Computed values

When the molybdenum manganese telluride MoMn3Te4 [#215] is calculated with r2SCAN (remark: doubtful), the a is 6.179 Å, the ρ is 5.429 g/cm^3 and the mean NN distance is 2.700 Å.
When the beryllium magnesium telluride BeMg3Te4 [#115] is calculated with r2SCAN, the ρ is 4.000 g/cm^3, the mean NN distance is 2.687 Å, the a is 4.378 Å, the cell parameter along the c axis is 12.83 Å and the average of the 4 shortest interatomic distances from the Mg site is 2.774 Å.
When BaSr2Ca3 [P4/mmm] (+1% biaxial strain in the (100) plane) is calculated with r2SCAN, the V/N is 51.2 Å³ per atom.
When the cesium silver rhodium fluoride Cs2AgRhF6 [#225] is calculated with DD-r2SCANH, the calculated smallest direct gap is 5.797 eV and the median optical transition energy E_med is 15.74 eV.
We ran SCAN on the Au-Li compound AuLi2 [#62] (remark: doubtful: it includes the strain energy of another functional's geometry) and found that its ΔH_f is -0.56 eV/atom.
We ran vdW-DF on the Co-Pt-Ni compound Co2PtNi [#51] (at a pressure of 8 GPa) and found that its net magnetization is 1.05 μB per atom.
We ran vdW-DF-C09 on Mo3ReSSe7 [#6] and found that its density of states N(E) averaged over approximately E_F ± 0.4 eV is 0.245 states/eV per atom.
As measured, Bi2NdO4Cl (P4/mmm) has a volume of 17.16 Å³/atom (diffraction). We ran r2SCAN on Bi2NdO4Cl [#123] and found that its V/N is 17.4 Å³ per atom.
We ran LDA on AlIn5P4Sb2 [#156] and found that its V/N is 27.0 Å³ per atom.
We ran PET-OMat-S (machine-learned potential) on the sodium rhenium hydride Na3ReH6 [#225] (remark: without LO-TO splitting) and found that its highest-frequency Γ mode without LO–TO splitting is 2019 1/cm.
When ordered Hf0.25Zr0.5Ti0.25Te2 [#10] is calculated with rev-vdW-DF2, the density of states N(E) averaged over approximately E_F ± 0.4 eV is 0.393 states/eV per atom.
Experimentally, Zr0.5Ti0.5O2 (alloy, Pbcn) has a band gap of 3.65 eV (diffuse reflectance at room temperature). When ordered Zr0.5Ti0.5O2 [#119] is calculated with LAK, the calculated VBM–CBM gap is 2.74 eV.
We ran PET-MAD-S 1.6 (machine-learned potential) on AlBSb2 [#160] and found that its B_0 is 67 GPa.
When the Hf-Pd-Au-Al compound HfPdAuAl [#216] is calculated with MS-PBEl, the V/N is 16.8 Å³ per atom.
We ran rMS-RPBEl on the Co-Al compound CoAl3 [#194] (under uniaxial strain of +2.25% in the [0001] direction) and found that its density of states N(E) averaged over approximately E_F ± 0.2 eV is 0.227 states/eV per atom, its strain energy is 5.716 meV atom⁻¹ and its uniaxial stress σ (positive in tension) is 5.750 GPa.
We ran r2SCAN on MgCr5O8 [F-43m] and found that its maximum local spin moment is 3.373 Bohr magnetons.